According to r2SCAN+SOC, CsLi2Br3 (P-4m2) has a V/N of 30.0 Å^3/atom. According to r2SCAN+rVV10, Sn3Cd2S5 (R3m) has a V/N of 25.4 Å^3/atom. According to r2SCAN meta-GGA, Rh8Ni (I4/mmm) (at 4 GPa) has a V/N of 13.3 Å^3/atom. At the MACE-MPA-0 (machine-learned potential) level, CsCrTe2 (R3m) (external pressure of 0.5 GPa) shows a V/N of 33.1 Å^3/atom. According to MS-B86bl, chalcopyrite ZnSnN2 (I-42d) has a V/N of 13.8 Å^3/atom. At the r2SCAN+D3(BJ) level, silver cyanide (R3m) (-1% (11-20) biaxial strain) (remark: doubtful: it relaxed to a cell whose proportions differ from the given one's by over 8%) shows a V/N of 16.7 Å^3/atom. At the rVV10 level, C14H16N2Se6 (P-1) (external pressure of 4 GPa) shows a V/N of 10.2 Å^3/atom. At the r2SCAN+D3(BJ) level, TiNb3S4Se4 (P3m1) (external pressure of 3 GPa) shows a V/N of 19.7 Å^3/atom. At the EAM (force field) level, Fe3Ni (P63/mmc) (at 8 GPa) shows a V/N of 11.0 Å^3/atom. At the PET-MAD-S 1.6 (machine-learned potential) level, SrLi6F8 (R-3) shows a V/N of 10.5 Å^3/atom. At the PET-OMat-S (machine-learned potential) level, Nb4W5Mo (P4/mmm) (-2.4% axial strain in the [100] direction) shows a V/N of 16.7 Å^3/atom. According to HISS, VRh (P4/mmm) (+1% uniaxial strain along [100]) has a V/N of 13.1 Å^3/atom. Experimentally, unstrained VRh (P4/mmm) has a volume of 13.58 Å³/atom (diffraction).